Computed values

At the r2SCAN meta-GGA level, strontium dialuminate (Pmn21) (remark: without LO-TO splitting) shows a maximum zone-center phonon frequency (no LO-TO splitting) of 966 cm⁻¹.
According to r2SCAN meta-GGA, O6 Pt1 Sn1 Sr2 (P21/c) (remark: without LO-TO splitting) has a maximum zone-center phonon frequency (no LO-TO splitting) of 727 cm⁻¹.
At the r2SCAN+rVV10 level, Cd2TeS (P3m1) (remark: without LO-TO splitting) shows a maximum zone-center phonon frequency (no LO-TO splitting) of 261 cm⁻¹.
According to r2SCAN meta-GGA, Sr2PtZrO6 (Fm-3m) (remark: has imaginary modes; without LO-TO splitting) has a maximum zone-center phonon frequency (no LO-TO splitting) of 847 cm⁻¹.
According to r2SCAN+U, LaCrGeO5 (Pbam) (remark: without LO-TO splitting) has a maximum zone-center phonon frequency (no LO-TO splitting) of 793 cm⁻¹.
At the r2SCAN+rVV10 level, 1T-platinum disulfide (P-3m1) (remark: without LO-TO splitting) shows a maximum zone-center phonon frequency (no LO-TO splitting) of 344 cm⁻¹. As measured, PtS2 (P-3m1) has a highest zone-centre phonon of 343 cm⁻¹ (film, Raman).
At the r2SCAN+U level, Co(VO)2(PO4)2·4H2O (P-1) (remark: without LO-TO splitting) shows a maximum zone-center phonon frequency (no LO-TO splitting) of 3518 cm⁻¹.
At the r2SCAN meta-GGA level, KV3O8 (P21/m) (remark: without LO-TO splitting) shows a maximum zone-center phonon frequency (no LO-TO splitting) of 1053 cm⁻¹.
According to r2SCAN+U, β-KCeF4 (remark: without LO-TO splitting) has a maximum zone-center phonon frequency (no LO-TO splitting) of 410 cm⁻¹.
According to r2SCAN meta-GGA, Ba2 O8 V2 Zn1 (P21/c) (remark: without LO-TO splitting) has a maximum zone-center phonon frequency (no LO-TO splitting) of 927 cm⁻¹.
According to r2SCAN meta-GGA, Ag2SnF8 (C2/m) (remark: without LO-TO splitting) has a maximum zone-center phonon frequency (no LO-TO splitting) of 583 cm⁻¹.
At the r2SCAN meta-GGA level, Ca1 Mo1 O8 Pa2 (Cmmm) (remark: has imaginary modes; without LO-TO splitting) shows a maximum zone-center phonon frequency (no LO-TO splitting) of 717 cm⁻¹.
According to r2SCAN+U, As2 Mn1 O6 (P-31m) (remark: without LO-TO splitting) has a maximum zone-center phonon frequency (no LO-TO splitting) of 741 cm⁻¹.
At the r2SCAN+rVV10 level, Sr2InTeS5 (Cmc21) (remark: has imaginary modes; without LO-TO splitting) shows a maximum zone-center phonon frequency (no LO-TO splitting) of 344 cm⁻¹.
According to r2SCAN meta-GGA, Cu1 Nd2 Rb1 S4 (Cmcm) (remark: without LO-TO splitting) has a maximum zone-center phonon frequency (no LO-TO splitting) of 321 cm⁻¹.
According to r2SCAN meta-GGA, molybdenum diphosphide (Cmc21) (remark: without LO-TO splitting) has a maximum zone-center phonon frequency (no LO-TO splitting) of 536 cm⁻¹.
According to r2SCAN meta-GGA, La1 P12 Ru4 (Im-3) (remark: without LO-TO splitting) has a maximum zone-center phonon frequency (no LO-TO splitting) of 430 cm⁻¹.
According to r2SCAN+U, szomolnokite (FeSO4·H2O) (remark: without LO-TO splitting) has a maximum zone-center phonon frequency (no LO-TO splitting) of 3430 cm⁻¹. As measured, it has a highest zone-centre phonon of 3368 cm⁻¹ (powder, 295 K, Raman).
At the r2SCAN+U level, SrMn2(P2O7)2 (P-1) (remark: without LO-TO splitting) shows a maximum zone-center phonon frequency (no LO-TO splitting) of 1222 cm⁻¹.
According to r2SCAN meta-GGA, barium orthotellurate (R-3) (remark: without LO-TO splitting) has a maximum zone-center phonon frequency (no LO-TO splitting) of 664 cm⁻¹.
At the r2SCAN+U level, Fe1 O5 Y2 (Pnma) (remark: without LO-TO splitting) shows a maximum zone-center phonon frequency (no LO-TO splitting) of 727 cm⁻¹.
According to r2SCAN meta-GGA, MgCr2V2S8 (Imm2) (remark: without LO-TO splitting) has a maximum zone-center phonon frequency (no LO-TO splitting) of 419 cm⁻¹.
At the r2SCAN meta-GGA level, CsNp(PO4)2 (P-3) (remark: without LO-TO splitting) shows a maximum zone-center phonon frequency (no LO-TO splitting) of 1254 cm⁻¹.
At the r2SCAN+rVV10 level, YIn2AlS6 (C2/c) (remark: without LO-TO splitting) shows a maximum zone-center phonon frequency (no LO-TO splitting) of 484 cm⁻¹.
At the r2SCAN meta-GGA level, platinum pyrophosphate (P21/c) (remark: without LO-TO splitting) shows a maximum zone-center phonon frequency (no LO-TO splitting) of 1203 cm⁻¹.
At the r2SCAN+U level, brownmillerite-type Ca2FeGaO5 (remark: without LO-TO splitting) shows a maximum zone-center phonon frequency (no LO-TO splitting) of 746 cm⁻¹.
At the r2SCAN meta-GGA level, Zn2P2O7 (P-1) (remark: has imaginary modes; without LO-TO splitting) shows a maximum zone-center phonon frequency (no LO-TO splitting) of 1137 cm⁻¹.
At the r2SCAN meta-GGA level, gadolinium metaborate (C2/c) (remark: without LO-TO splitting) shows a maximum zone-center phonon frequency (no LO-TO splitting) of 1440 cm⁻¹.
According to r2SCAN+U, BaSr2CrO5 (I4/mcm) (remark: without LO-TO splitting) has a maximum zone-center phonon frequency (no LO-TO splitting) of 780 cm⁻¹.
According to r2SCAN meta-GGA, O11 Sr1 Ta4 (P6322) (remark: without LO-TO splitting) has a maximum zone-center phonon frequency (no LO-TO splitting) of 904 cm⁻¹.
According to r2SCAN+U, Mn1 O6 Sb1 Sr2 (I4/m) (remark: without LO-TO splitting) has a maximum zone-center phonon frequency (no LO-TO splitting) of 756 cm⁻¹.
At the r2SCAN+U level, In2 Mo1 O8 Sb1 (Cmmm) (remark: without LO-TO splitting) shows a maximum zone-center phonon frequency (no LO-TO splitting) of 785 cm⁻¹.